DFT results

Ge1 O8 Si1 W2 (space group Pmmm) by rev-vdW-DF2 => atomic volume 10.2 Å3/atom
F8 Mg1 Mn3 (space group Immm) by MACE-MPA-0 (machine-learned potential) (remark: without LO-TO splitting) => ω$_{max}$(Γ) 418 cm^-1
h-MgO (space group P6$_3$/mmc), at 4 GPa by rigid-ion Morse (force field) => atomic volume 11.0 Å3/atom; vs measured: MgO (Fm-3m) at ambient pressure: volume 9.34 Å³/atom (300 K, diffraction)
Fe6 Gd12 Sn1 (space group Im-3) by PBE+U => largest atomic spin magnetic moment 7.060 Bohr magnetons
Al3 Zn1 (space group Pm-3m) by PBEsol => lowest optical phonon frequency at Γ (imaginary shown as negative) 130.6 cm^-1
wurtzite GaP (space group P63mc) by r2SCAN => m$_e$* 0.19 m0; vs measured: GaP (F-43m): electron mass 0.25 m_e (n-type, cyclotron mass, B along [100], pulsed-field cyclotron resonance)
Al6 As2 P1 Sb3 (space group P3m1), under biaxial strain of +0.75% in the (0001) plane by PBEsol => a 4.194 Å, lattice parameter c 20.36 Å, crystal density 3.789 g/cm3, mean distance to the closest neighbouring atom 2.517 Å, min. As–1NN distance 2.463 Å, distance from As to its farthest first-shell neighbor 2.533 Å
MgZn4O5 (space group Imm2), +2.4% uniaxial strain along [010] by r2SCAN => atomic volume 11.9 Å3/atom
In5P3As2 (space group R3m) by PBEsol+D3(BJ) => atomic volume 26.2 Å3/atom
Ge1 Si1 Ti1 (space group F222) by r2SCAN => DOS within ~0.2 eV of E$_F$ 0.345 states/eV per atom
1T-PtSe$_2$ (space group P-3m1), at 2 GPa by PBE+D3(BJ) => a 3.759 Å, lattice parameter c 4.704 Å, crystal density 10.19 g/cm3, mean distance to the closest neighbouring atom 2.518 Å; vs measured: PtSe2 (Cd(OH)2 type, P-3m1) at ambient pressure: a = 3.728, c = 5.081 Å (293 K, X-ray powder diffraction); PtSe2 (P-3m1) at ambient pressure: density 9.53 g/cm³
C5 Ta4 V1 (space group C2/m), at 6 GPa by r2SCAN => distance from V to its farthest first-shell neighbor 2.183 Å, relative volume change -1.809 %
Ru3PtPdNi (space group Pmm2) by PET-OMat-S (machine-learned potential) => bulk modulus B 244 GPa
C (space group R-3m), uniaxial strain ε = +0.5% along [11-20] by GFN1-xTB (tight binding) => strain energy per atom 0.709 meV per atom, tension-positive uniaxial stress 5.276 GPa
ZrTiSiGe (space group Pmmm) by PET-OMAD-S (machine-learned potential) => isotropic shear modulus μ (Hill approximation) 36.31 GPa, Hill-averaged Young's modulus 98.96 GPa, Poisson's ratio (Voigt–Reuss–Hill average) 0.363, polycrystalline longitudinal sound velocity 5.278 km s⁻¹, v$_t$ (polycrystal) 2.450 km s⁻¹, Debye temperature from elastic wave velocities 323.0 K
Bi1 Na1 O6 Ti2 (space group P4mm) by PW91 (remark: doubtful: it relaxed to a cell whose proportions differ from the given one's by over 8%) => m$_e$* 0.91 m0